{"formula": "monoclinic magnesium titanium trioxide", "sg": "No. 15", "xc": "LAK", "remark": "doubtful", "CBM effective mass [m₀]": 3.21}
{"formula": "orthorhombic VTi3Si4", "sg": "No. 47", "case": "(001) biaxial strain, ε = -0.5%", "xc": "r2SCAN meta-GGA", "volume per atom [Å3/atom]": 13.9}
{"formula": "cubic rhenium", "sg": "No. 225", "xc": "DFT (PBEsol)", "c44 [GPa]": 231.7, "ν_VRH": 0.286, "longitudinal wave speed cL in a polycrystal [km s⁻¹]": 5.546, "transverse elastic wave velocity in the polycrystal [km s⁻¹]": 3.034, "elastic Debye temperature θD [K]": 412.1, "measured": "Re (P63/mmc): Poisson's ratio = 0.26 (polycrystal, 298 K), longitudinal speed of sound = 5.33 km/s (ultrasonic), Debye temperature = 430 K (compiled low-temperature limit); Re (hcp, P63/mmc): transverse speed of sound = 2930 m/s, or 2.93 km/s"}
{"formula": "monoclinic ordered ZnTe0.75S0.25", "sg": "No. 9", "case": "ordered P1 structure with 42% unlike-atom pairs", "xc": "HSE06 hybrid DFT", "calculated band gap Eg [eV]": 1.87}
{"formula": "orthorhombic ordered Hf0.75Zr0.25O2", "sg": "No. 38", "case": "keeping the Hf3TiO8 lattice", "xc": "DFT (PBE)", "average nearest-neighbor distance ⟨dNN⟩ [angstrom]": 2.054, "⟨d⟩ from the Zr site to its 4 NNs [angstrom]": 2.065}
{"formula": "monoclinic HfPtS2Se2", "sg": "No. 6", "xc": "SevenNet-0+D3(BJ) (machine-learned potential)", "remark": "without LO-TO splitting", "highest-frequency Γ mode without LO–TO splitting [cm^-1]": 297}
{"formula": "rhombohedral Al3V2As3", "sg": "No. 155", "case": "collinear AFM, moments changing sign from one (10-10) plane to the next", "xc": "DFT (PBEsol)", "volume per atom [Å3/atom]": 15.2}
{"formula": "tetragonal CuSnO2", "sg": "No. 107", "xc": "DFT (PBE)", "formation enthalpy [eV atom⁻¹]": -0.86}